{"formula": "AgAlCd2Te4", "sg": "Pmm2", "xc": "DFT-PBEsol", "mean atomic volume [Å³/atom]": 32.2}
{"formula": "CFKO3Sr", "sg": "P-6m2", "case": "uniaxially strained by +1.5% along [0001]", "lab value": "unstrained CFKO3Sr (P-6m2): volume 16.07 Å³/atom (293 K, diffraction)", "xc": "DFT-r2SCAN", "mean atomic volume [Å³/atom]": 16.2}
{"formula": "Rb2AgSbO4", "sg": "P21/m", "xc": "DFT-PBEsol", "mean atomic volume [Å³/atom]": 20.6}
{"formula": "Bi2GaInO6", "sg": "P-6m2", "xc": "DFT-PBE", "mean atomic volume [Å³/atom]": 14.9}
{"formula": "Al2B2GaN5", "sg": "R3m", "case": "R3m ordering, 25% unlike pairs", "xc": "SevenNet-l3i5 (machine-learned potential)", "mean atomic volume [Å³/atom]": 9.0}
{"formula": "CaS4Ti2", "sg": "I41/amd", "xc": "DFT-PBEsol", "mean atomic volume [Å³/atom]": 18.9}
{"formula": "CuIn4", "sg": "C2/m", "xc": "DFT-PBEsol", "mean atomic volume [Å³/atom]": 22.4}
{"formula": "Ta4VCr2N7", "sg": "C2/m", "xc": "MACE-MPA-0 (machine-learned potential)", "mean atomic volume [Å³/atom]": 9.9}
{"formula": "Hf2O7ScY", "sg": "C2", "xc": "DFT-PBEsol", "mean atomic volume [Å³/atom]": 15.0}
{"formula": "tetragonal O3PbTi", "sg": "P4mm", "case": "at a pressure of 8 GPa", "lab value": "O3PbTi (P4mm) at ambient pressure: volume 12.63 Å³/atom (diffraction)", "xc": "DFT (LDA)", "mean atomic volume [Å³/atom]": 11.4}
{"formula": "GaLa3N4", "sg": "Pm-3m", "xc": "DFT-PBEsol", "mean atomic volume [Å³/atom]": 16.6}
{"formula": "Cl3Cs2I3Ni2", "sg": "Cm", "case": "nonmagnetic calculation", "xc": "DFT-PBE", "mean atomic volume [Å³/atom]": 33.2}